DFT results

formula	space group	case	expt.	functional	remark	result
Ti6NiAl	Pm-3	+1% biaxial strain in the (001) plane	-	MEAM (force field)	-	volume 16 Å^3/atom
CdZn7S7Se	P3m1	-	-	mTASK	-	reciprocal of the direction-averaged inverse hole effective mass 0.570 m0; median of the optical transition energies 8.066 eV
orthorhombic Fe₂Co₃PtNi₂	Pmm2, No. 25	-	-	OFR2	-	DOS within ~0.2 eV of EF 0.807 states/eV per atom; spin polarisation of the electronic states near the Fermi level -62.80 %; max. atomic spin moment ms 2.891 μB
RbGaTe2	Ama2	-	-	DFT (LDA)	doubtful: it includes the strain energy of another functional's geometry	ΔEf -0.6 eV/atom
ScTi2AsO6	R3	-	-	SevenNet-l3i5 (machine-learned potential)	without LO-TO splitting	maximum zone-center phonon frequency (no LO-TO splitting) 628 cm^-1
rhombohedral CdMnS₂	R3m, No. 160	-	-	DFT-r2SCAN	not the ground state; doubtful: two programs disagree under PBEsol	max. atomic spin moment ms 4.438 μB
CO2	P42/mnm	at 1 GPa	CO2 (alpha-CO2 (cubic), Pa-3): highest zone-centre phonon = 2344 cm⁻¹ (film, 65 K, infrared transmission spectroscopy)	PET-MAD-S 1.6+D3(BJ) (machine-learned potential)	without LO-TO splitting	maximum zone-center phonon frequency (no LO-TO splitting) 2284 cm^-1
tetragonal Zr₂Ir₃CuSi₄	P-4m2, No. 115	-	-	DFT-r2SCAN	-	DOS within ~0.2 eV of EF 0.394 states/eV per atom
rhombohedral carbonyl sulfide (COS)	R3m, No. 160	at p = 8 GPa	-	DD-r²SCANH	-	calculated electronic band gap 6.4 eV
Al3B4P5As2	Imm2	+0.75% biaxial strain in the (010) plane	-	rMS-RPBEl	-	volume 16 Å^3/atom
cristobalite-type germania	P4₁2₁2, No. 92	uniaxial ε_[100] = +2%, ε⊥ = 0	unstrained GeO2 (rutile, P42/mnm): band gap = 4.68 eV	DFT-HSE06	-	calculated direct band gap 5.528 eV; E_strain 0.646 meV per atom; uniaxial stress (tension positive) 0.921 GPa
hexagonal Ti₄InPbN₂	P-6m2, No. 187	-	-	PET-MAD-S 1.6 (machine-learned potential)	-	modulus of rigidity (Hill average) 62.72 GPa; polycrystalline Young's modulus (Hill) 158.8 GPa; elastic stiffness coefficient c11 208.7 GPa; elastic stiffness coefficient c12 78.01 GPa; elastic stiffness coefficient c13 65.90 GPa; elastic stiffness coefficient c33 184.1 GPa